Simulation summary

crystal & space group & case & theory & remark & volume per atom [A^3/atom] & measured \\
\hline
ZnAg$_{3}$ & Pm$\bar{3}$m & - & GGA-PBEsol & - & 16.0 & - \\
MoAg & Pm$\bar{3}$m & - & mBEEF & - & 16.1 & - \\
C$_{4}$H$_{10}$O & P1 & - & rVV10 & doubtful & 7.4 & volume 7.99 Å³/atom (110 K, diffraction) \\
TlAuSe & P4/nmm & - & r2SCAN+rVV10 & - & 24.4 & - \\
Ta$_{4}$VW & Pmmm & - & GGA-PBEsol & - & 16.6 & - \\
fergusonite LuNbO$_{4}$ & - & +4.5% (001) biaxial strain & GGA-PBEsol & - & 11.9 & - \\
Hg$_{2}$Sn$_{2}$Se$_{3}$Te & Amm2 & - & rVV10 & - & 28.8 & - \\
CeIrAl4Ga2 & P4/mmm & at 6 GPa & r2SCAN-L & - & 17.3 & - \\